DFT results

HSE run on yttrium oxytelluride [I4/mmm, No. 139] finished: calculated band gap Eg = 1.71 eV
HSE run on Ta2CrN3 [P-6, No. 174] finished: calculated band gap Eg = 0.00 eV
GGA-PBE run on Cd6S3Se2Te [Cm, No. 8], uniaxial ε_[010] = +1.6%, ε⊥ = 0 finished: calculated band gap Eg = 0.47 eV
r²SCAN run on ordered Zr0.8Hf0.2O2 [R-3m, No. 166] finished: calculated band gap Eg = 3.96 eV
HSE06@PBE run on Y3TlZnP4 [P-43m, No. 215], (001) in-plane biaxial strain of +1.6% finished: calculated band gap Eg = 1.48 eV
GGA-PBEsol run on In4Al2B2Sb3As5 [Amm2, No. 38], +3.38% shear deformation between [100] and [010] finished: calculated band gap Eg = 0.00 eV
LDA+U run on BiMn2ScO6 [R3], -2.4% biaxial strain in the (0001) plane finished: calculated band gap Eg = 0.48 eV
GGA-PBEsol run on ordered Sn0.1Ge0.9 [R3m, No. 160], uniaxial strain ε = -2.4% along [1-100] finished: calculated band gap Eg = 0.00 eV; vs measured: Sn0.1Ge0.9 (alloy, Fd-3m): smallest direct gap = 0.53 eV (film, 59 nm, 82 K, photovoltage spectroscopy)
B3LYP run on La2YScO6 [Pm] finished: calculated band gap Eg = 5.21 eV
PBE0@PBE run on ordered Ge1.5Si1.5N4 [R3, No. 146], (0001) in-plane biaxial strain of -1.5% finished: calculated band gap Eg = 5.52 eV
GGA-PBE run on Fe3Ni2 [P4/mmm, No. 123] finished: calculated band gap Eg = 0.00 eV
r²SCAN run on SrNi2As2 [I4/mmm, No. 139] finished: calculated band gap Eg = 0.00 eV; vs measured: band gap = 0 eV (a metal, no gap)